{"formula": "monoclinic CaMgBe4P4", "sg": "P2/m", "xc": "DFT (r2SCAN)", "density [g/cm³]": 2.46, "energy above competing phases [meV/atom]": 9, "cohesive energy [eV/atom]": 3.96}
{"formula": "trigonal CuAl", "sg": "P-3m1", "case": "nonmagnetic calculation", "xc": "r²SCAN+rVV10", "volume [Å³/atom]": 14, "experimental value": "CuAl (C2/m): volume 14.03 Å³/atom (diffraction)"}